compound; space group; case; theory; remark; result; experimental value
(1 0 0) tetragonal strontium titanium oxide surface; I4/mcm, No. 140; 5.6 Å film; HSE03; -; computed energy gap 4.40 eV; SrTiO3 (perovskite, I4/mcm): band gap 3.25 eV (single crystal, 8 K, time-gated photoluminescence)
CuAuSn; -; (001)-oriented slab, about 13 Å thick, with Si for the outermost Sn; DFT-PBE; doubtful; D(E) averaged from about 0.2 eV below to about 0.2 eV above E_F 0.317 states/eV per atom; -
MgAl2TiN4; P-6m2, No. 187; -; DFT-PBEsol; -; volume per atom 10.8 Å³ per atom; -
ZrSnS3Se; P3m1, No. 156; N incorporated on the Se sublattice, 1 in 4; PBE+D3(BJ); -; "total magnetic moment per cell 1 Bohr magnetons; largest on-site spin moment 0.503 Bohr magnetons"; -
W3VS8; Pmm2; -; DFT-PBE; -; D(E) averaged from about 0.4 eV below to about 0.4 eV above E_F 0.231 states/eV per atom; -
Na3BiO4; Cmmm, No. 65; N incorporated on the O sublattice (6-fold site), under -0.8% of biaxial strain in the (001) plane (on the ordered crystal's own axes), 25% N; DFT-PBE; -; "total magnetic moment per cell 1 Bohr magnetons; largest on-site spin moment 0.522 Bohr magnetons"; -
FeCoTi2; Fm-3m, No. 225; -; PET-OMat-S (machine-learned potential); -; bulk modulus K 164 GPa; -
HfWVC3; P3m1; (11-20) surface, 7.8 Å film; DFT-PBE; -; surface formation energy 2.79 J m⁻²; -